DFT results

PBE gives a (11-20) slab of Cd2HgS2Se in P3m1 (8.5 Å film) an average distance from each atom to its closest neighbor of 2.532 angstrom, an extent of the slab's atomic coordinates along the surface normal of 7.053 angstrom and a separation of the closest pair of atoms of 2.502 angstrom.
r2SCAN gives Pt substituting for Ag in AgTa2Sb3 in P-4m2 (1 in 4) (remark: doubtful: it includes the strain energy of another functional's geometry) a substitutional energy of -1.32 eV.
EAM (force field) predicts that FeCoNi in Imm2 (remark: without LO-TO splitting) has a highest phonon wavenumber at q = 0 (without LO–TO splitting) of 265 cm⁻¹.
PBEsol predicts that a (11-20) slab of MoRu in P-6m2 (4.1 Å film) has an E_surf of 2.99 J/m^2.
PBEsol predicts that NbCu in P63/mmc has a DOS within ~0.4 eV of E_F of 0.856 states/eV per atom.
GFN1-xTB (tight binding) predicts that SiC in C2/m has a theoretical electronic gap between occupied and empty levels of 0.000 eV.
PBEsol gives tin replacing aluminum (Sn_Al) (site 2 of 4) in Al4Te2SeS in P3m1 (1 in 16) (remark: doubtful) a net μ_spin per cell of 0.000 μ_B and a largest local spin magnetic moment μ_spin of 0.000 μ_B.
LDA gives 2H-WTe2 in P63/mmc a volume per atom of 24.3 Å³/atom.
PBEsol predicts that a (110) slab of TiNbRu2 in Fm-3m (6.6 Å film) has an E_surf of 2.44 J/m^2.
r2SCAN gives an isolated sheet of Hf3TaS3Se5 (remark: doubtful) a DOS within ~0.4 eV of E_F of 0.234 states/eV per atom.
optB88-vdW predicts that a (11-20) slab of 2H-CuAlO2 (7.2 Å film) (remark: doubtful: it includes the strain energy of another functional's geometry) has an E_surf of 1.77 J/m^2.
PBE+D3 gives zinc-blende GaSb in F-43m (remark: doubtful) a Hill shear modulus of 23.71 GPa, a Young's modulus (Voigt–Reuss–Hill average) of 61.45 GPa, a c11 of 73.80 GPa, a c12 of 38.32 GPa, a c44 of 28.79 GPa and a Poisson's ratio (Voigt–Reuss–Hill average) of 0.296. Experiment gives it a shear modulus of 35.4 GPa (zincblende, isotropic polycrystal average), a Young's modulus of 76 GPa (sphalerite), a C11 of 88.3 GPa (300 K), a C12 of 40.33 GPa (298 K, ultrasonic wave velocities), a C44 of 43.22 GPa (cubic) and a Poisson's ratio of 0.3 (sphalerite).
PBE predicts that neutral antisite indium on the copper sublattice (In_Cu) in delafossite CuInO2 in R-3m (under -2% of biaxial strain in the (0001) plane, 28-atom cell) has a mean radial displacement of the defect's first coordination shell (positive outward) of 0.153 angstrom and a maximum host-atom displacement of 0.157 angstrom.
r2SCAN predicts that Ca3ZnF8 in Pm-3m has a density of 3.708 g cm⁻³, an average distance from each atom to its closest neighbor of 2.258 angstrom, an a-axis length of 5.327 angstrom, a mean interatomic distance between calcium and its 8 nearest neighbouring atoms of 2.332 angstrom and a mean interatomic distance between zinc and its 8 nearest neighbouring atoms of 2.233 angstrom.
PBE+D4 gives silicon replacing aluminum (Si_Al) in AgAl in P-6m2 (under -0.8% of biaxial strain in the (0001) plane, 12.5% Si) a DOS within ~0.4 eV of E_F of 0.284 states/eV per atom.
optB88-vdW gives arsenic replacing selenium (As_Se) (site 5 of 7) in W2Mo2SSe7 in Pm (1 in 14) (remark: doubtful: it includes the strain energy of another functional's geometry) a substitutional energy of 1.49 eV.
r2SCAN gives Te substituting for Se (next to 2 Mo and 1 W) in NbW2MoSe8 in Pmm2 (1 in 16) (remark: doubtful) a DOS within ~0.4 eV of E_F of 0.256 states/eV per atom.
LDA gives titanium replacing antimony (Ti_Sb) (next to 3 Se and 3 Te) in Sb2SeTe2 in R3m (1 in 14) a net μ_spin per cell of 0.924 μ_B and a largest local spin magnetic moment μ_spin of 0.493 μ_B.
SevenNet-l3i5 (machine-learned potential) gives Y4HfZr3O14 in R-3m an E_f of -3.45 eV per atom.
PBEsol predicts that TiW4Ru5 in P4/mmm has a DOS within ~0.4 eV of E_F of 0.849 states/eV per atom.
optB88-vdW predicts that a neutral gallium vacancy (V_Ga) in GaNbS2Se2 in Pm (24-atom cell, from the pure elements) (remark: doubtful: it includes the strain energy of another functional's geometry) has a defect formation enthalpy ΔH_f of 2.33 eV.
r2SCAN gives a neutral gallium vacancy (V_Ga) (site 4 of 5) in InGa5As6 in P1 (24-atom cell, from the pure elements) a defect formation enthalpy ΔH_f of 3.47 eV.
PBEsol gives a (100) thin film of Al3P2As (about 8 Å thick ({110} on the underlying cubic axes), with N for the outermost As) an average distance from each atom to its closest neighbor of 2.191 angstrom, an out-of-plane distance between the outermost atoms of 6.178 angstrom and a first-neighbor distance from a substitutional site to the film's host atoms of 1.851 angstrom.
PBEsol gives Ag5AuIn2 in C222 a mean interatomic distance between silver and its 12 nearest neighbouring atoms of 2.928 angstrom.